Crystal, Symmetry, Functional, Volume [Å³/atom], measured
orthorhombic SiO2, Aea2, PBE, 13.0, "SiO2 (P3221): volume = 12.56 Å³/atom (298 K, diffraction)"
tetragonal Na2Hg2MnS4, P4_2/n, PBE, 29.7, -